DFT results

At the DFT (PBEsol) level, Fe3Si [Fm-3m] (at 20 GPa) shows an electronic density of states near the Fermi level (within about 0.2 eV) of 0.905 states/eV per atom, an avg. Fermi velocity vF of 1.680 10⁵ m/s, a spin polarization ratio near the Fermi energy of 45.61 % and a highest spin moment of any atom of 2.341 Bohr magnetons. Experimentally, Fe3Si (Fm-3m) at ambient pressure has an ordered moment of 1.2 μB (for Fe).
According to PW91, Ru2Al3 [P63/mmc] has an electronic density of states near the Fermi level (within about 0.2 eV) of 0.496 states/eV per atom.
According to DFT-LDA, Ni3Sn2Sb2 [C2/m] has an electronic density of states near the Fermi level (within about 0.2 eV) of 0.403 states/eV per atom.
At the WC level, AgNi [P3m1] shows an electronic density of states near the Fermi level (within about 0.2 eV) of 1.112 states/eV per atom, an avg. Fermi velocity vF of 2.523 10⁵ m/s, a spin polarization ratio near the Fermi energy of -65.34 % and a highest spin moment of any atom of 0.561 Bohr magnetons.
At the DFT (PBEsol) level, Nb4P2O [P-6m2] (pressure: 2 GPa) shows an electronic density of states near the Fermi level (within about 0.2 eV) of 0.469 states/eV per atom.
At the DFT (PBEsol) level, CSi7 [Pm] shows an electronic density of states near the Fermi level (within about 0.2 eV) of 0.095 states/eV per atom, a Voigt–Reuss–Hill shear modulus of 64.77 GPa, a Young's modulus (Voigt–Reuss–Hill average) of 161.2 GPa, a Poisson's ratio from the Hill-averaged bulk and shear moduli of 0.245, a theoretical Vickers hardness (Hv, empirical model) of 9.781 GPa and a polycrystalline longitudinal sound velocity of 8.713 km s⁻¹.
According to PBE+D3(BJ), SbVSe4 [P-6m2] has an electronic density of states near the Fermi level (within about 0.2 eV) of 0.418 states/eV per atom, a spin polarization ratio near the Fermi energy of -21.95 % and a highest spin moment of any atom of 0.952 Bohr magnetons.
According to DFT (PBE), a freestanding sheet of WTe2 (-1.5% equibiaxial in-plane strain) has an electronic density of states near the Fermi level (within about 0.2 eV) of 0.166 states/eV per atom, a strain energy of 7.095 meV/atom and a mean in-plane 2D stress (positive = tensile) of -2.071 N/m.
At the r2SCAN meta-GGA level, AuSn8Sb [C222] (+0.75% (001) biaxial strain) shows an electronic density of states near the Fermi level (within about 0.2 eV) of 0.447 states/eV per atom, a strain energy of 0.682 meV/atom and an avg. in-plane stress (+ = tension) of 0.546 GPa.
At the DFT-LDA level, Mn2GaB2 [Cmmm] shows an electronic density of states near the Fermi level (within about 0.2 eV) of 0.748 states/eV per atom and a highest spin moment of any atom of 0.000 Bohr magnetons.
At the DFT (PBEsol) level, Sn3C2Ge [I-4m2] ([110] axis strained uniaxially by -2%) shows an electronic density of states near the Fermi level (within about 0.2 eV) of 0.154 states/eV per atom, a strain energy of 2.569 meV/atom and a σ_uniaxial (tensile > 0) of -1.790 GPa.
At the DFT (PBE) level, a freestanding sheet of InGaSTe2 shows an electronic density of states near the Fermi level (within about 0.2 eV) of 0.356 states/eV per atom.
According to WC, SmS [Fm-3m] ([110] axis strained uniaxially by -1%) has an electronic density of states near the Fermi level (within about 0.2 eV) of 3.874 states/eV per atom, an avg. Fermi velocity vF of 0.542 10⁵ m/s, a spin polarization ratio near the Fermi energy of 95.54 % and a highest spin moment of any atom of 5.626 Bohr magnetons.
At the DFT (PBEsol) level, Be2YNbSi2 [P-3m1] (-1% biaxial strain in the (0001) plane) shows an electronic density of states near the Fermi level (within about 0.2 eV) of 0.203 states/eV per atom, a strain energy of 3.013 meV/atom and an avg. in-plane stress (+ = tension) of -3.133 GPa.
According to rSCAN, Sn2Ge5Si [P3m1] has an electronic density of states near the Fermi level (within about 0.2 eV) of 0.075 states/eV per atom.
According to DFT-LDA, TiSnS2Se2 [P2/m] has an electronic density of states near the Fermi level (within about 0.2 eV) of 0.278 states/eV per atom.
According to SCAN, a sheet of TaMoSe4 (+2% uniaxial strain in its plane, at right angles to a shortest lattice vector, other dimensions held) has an electronic density of states near the Fermi level (within about 0.2 eV) of 0.480 states/eV per atom.
At the WC level, omega-phase Ti ([11-20] axis strained uniaxially by -0.5%) shows an electronic density of states near the Fermi level (within about 0.2 eV) of 0.992 states/eV per atom and an avg. Fermi velocity vF of 2.227 10⁵ m/s.
At the DFT-LDA level, AlTaN2O [Fmmm] (remark: doubtful) shows an electronic density of states near the Fermi level (within about 0.2 eV) of 0.040 states/eV per atom.
According to DFT-LDA, Co3Au3Sn2 [R-3m] (at the lattice parameters of Co3Cu3Sn2) has an electronic density of states near the Fermi level (within about 0.2 eV) of 0.850 states/eV per atom and a highest spin moment of any atom of 0.000 Bohr magnetons.
At the optB86b-vdW level, PtCoOSe [R3m] (remark: doubtful) shows an electronic density of states near the Fermi level (within about 0.2 eV) of 0.485 states/eV per atom.
At the DFT (PBE) level, Sn2C3Si3 [Pm] shows an electronic density of states near the Fermi level (within about 0.2 eV) of 0.250 states/eV per atom.
According to DFT-LDA, L12 TiPd3 [Pm-3m] has an electronic density of states near the Fermi level (within about 0.2 eV) of 0.543 states/eV per atom and an avg. Fermi velocity vF of 2.146 10⁵ m/s.
At the r2SCAN meta-GGA level, NiCoN2Cl2 [Amm2] (at the lattice parameters of NiZnN2Cl2) shows an electronic density of states near the Fermi level (within about 0.2 eV) of 0.534 states/eV per atom, a spin polarization ratio near the Fermi energy of 13.99 % and a highest spin moment of any atom of 1.800 Bohr magnetons.